First-principles data

Calculations on Fe₈DyTmC₂ (space group No. 191) with DFT-PBE yield a mean atomic volume of 12.4 A^3/atom.
Calculations on Mg2CdZn3O6 (space group P3m1) with DFT-PBEsol yield a mean atomic volume of 10.1 A^3/atom.
Calculations on Zr₂PbBaO₆ (space group No. 25) (-3.6% axial strain in the [100] direction) with DFT-PBE yield an a of 4.061 Å, a lattice parameter b of 8.457 Å, a lattice constant c of 4.349 Å, a ρ_calc of 6.925 g cm⁻³, an average nearest-neighbor distance ⟨dNN⟩ of 2.172 Å and a shortest O–X distance (X in the first shell) of 1.997 Å.
Calculations on SnGe2S3 (space group Cm) with optB86b-vdW (remark: doubtful: the gap is so narrow that the bands may be inverted) yield a directionally averaged hole effective mass (harmonic mean) of 0.398 m₀.
Calculations on alpha-cesium tin iodide with GW (G₀W₀@PBE) yield a calculated lowest direct bandgap of 0.847 eV.
Calculations on GeSi₁₅ (space group No. 38) with revTPSS yield a calculated energy band gap of 0.53 eV.
With DFT (r2SCAN), we obtain for PtIrMoW (space group No. 25) a N(E) within ~0.2 eV of EF of 0.473 states/eV per atom and an average electron speed at the Fermi level of 5.717 10⁵ m/s.
With DFT (r2SCAN), we obtain for alpha-lithium aluminate (space group No. 166) (-0.5% axial strain in the [0001] direction) a total (electronic + ionic) dielectric constant of 10.9.
With DFT (r2SCAN), we obtain for orthorhombic calcium titanate (space group No. 62) (remark: doubtful) a directionally averaged hole effective mass (harmonic mean) of 1.125 m₀.
With DFT-PBE, we obtain for δ2-molybdenum mononitride (-1% axial strain in the [11̄00] direction) a mean atomic volume of 10.0 A^3/atom. In experiments on unstrained MoN (P63mc), the volume is 10.01 Å³/atom (diffraction).
Calculations on MoTaC₂ (space group No. 166) (at a pressure of 3 GPa) with DFT-PBE yield a relative volume change of -0.898 %.
With DFT (r2SCAN), we obtain for a two-dimensional crystal of SnHfS₄ (in the unit cell of TiSnS₄) a valence band maximum below the vacuum level of 6.47 eV.
Calculations on TlGeVO₅ (space group No. 15) with PBE+U yield an E_f of -1.93 eV atom⁻¹.
With DFT-PBEsol, we obtain for lanthanum aluminate (space group No. 74) (-3% (001) biaxial strain, out-of-plane dimension fixed) a calculated lowest direct bandgap of 3.527 eV. In the lab, unstrained LaAlO3 (R-3c) shows a band gap of 5.6 eV (single crystal, optical measurement).
Calculations on hexagonal cadmium selenide with GW (G₀W₀@LDA) yield a calculated energy band gap of 1.05 eV. When it is measured, the band gap is 1.7 eV (bulk).
With PET-OMAD-S+D3(BJ) (machine-learned potential), we obtain for AlGa₂PAs₂ (space group No. 119) ([100] axis strained by +1.5%, remaining dimensions unchanged) a strain energy of 2.027 meV atom⁻¹ and a longitudinal stress in uniaxial tension (+) or compression (−) of 2.000 GPa.